DFT results

[revPBE] zinc-blende InSb (F-43m): lattice constant a = 6.694 Å; vs measured: a = 6.479 Å (zincblende)
[LDA] geikielite (MgTiO3) (remark: without LO-TO splitting): highest zone-center phonon frequency = 718 cm-1; vs measured: highest zone-centre phonon = 714 cm⁻¹ (powder, 293 K, Raman spectroscopy)
[TASK] spinel Sn3N4 (Fd-3m), on the r2SCAN structure: theoretical least direct gap = 1.43 eV; vs measured: band gap = 1.6 eV (powder, soft X-ray absorption and emission spectroscopy)
[BEEF-vdW] GdFe3(BO3)4 (R32): bulk modulus = 150 GPa
[BLYP] rutile FeF2 (No. 136): lattice constant a = 4.774 Å, lattice constant c = 3.378 Å; vs measured: a = 4.69, c = 3.309 Å (tetragonal)
[HSE06] FeB-type TiB: formation energy = -0.92 eV/atom; vs measured: formation enthalpy = -160 kJ/mol, or -0.829 eV/atom (298 K)
[PBEsol] galena (PbS) (Fm-3m), on the r2SCAN+rVV10 structure (remark: on the structure from r²SCAN+rVV10): electronic permittivity = 18.7; vs measured: electronic permittivity = 17.2
[r2SCAN+U] HoMnO3 (P63cm): elastic constant C33 = 339 GPa, elastic constant C44 = 103 GPa, elastic constant C66 = 59.1 GPa